PET-MAD-S 1.6+D3(BJ) (machine-learned potential) predicts that BaPbSr2Hf4O12 (I4/mmm) (at 10 GPa) has a volume of 13.3 Å³/atom.
MEAM (force field) predicts that Co2 Fe3 Ni7 (Amm2) (uniaxially strained by +1% along [001]) has a volume of 11.3 Å³/atom.
LDA gives rock-salt LaP a volume of 26.4 Å³/atom. When it is measured, the volume is 27.34 Å³/atom (diffraction).
PET-OMAD-S (machine-learned potential) predicts that cubic Laves phase LaAl2 (Fd-3m) (at a pressure of 1.5 GPa) has a volume of 21.1 Å³/atom.
PET-MAD-S 1.6+D3(BJ) (machine-learned potential) gives Al2 N5 Sc2 Y1 (R3m) a volume of 10.6 Å³/atom.
MACE-MPA-0+D3(BJ) (machine-learned potential) gives Br1 Cs1 I2 Sn1 (P4/mmm) (+0.8% (001) biaxial strain) a volume of 45.2 Å³/atom.
PBE gives As3 P1 Rb7 V1 (Pmn21) a volume of 36.5 Å³/atom.
EAM (force field) gives Fe1 Pd4 Pt3 (I4/mmm) a volume of 14.2 Å³/atom.
r²SCAN predicts that GaAlS3 (Cc) has a volume of 21.9 Å³/atom.
PBEsol predicts that pyrite-type HAlO2 (uniaxially strained by +1.6% along [001]) has a volume of 6.8 Å³/atom. When unstrained HAlO2 (Pnma) is measured, the volume is 7.38 Å³/atom (diffraction).
PBEsol predicts that As1 P1 Sn1 Zn1 (I212121) has a volume of 23.6 Å³/atom.
r2SCAN+rVV10 gives Ir3 La1 Si2 (P6/mmm) a volume of 16.7 Å³/atom.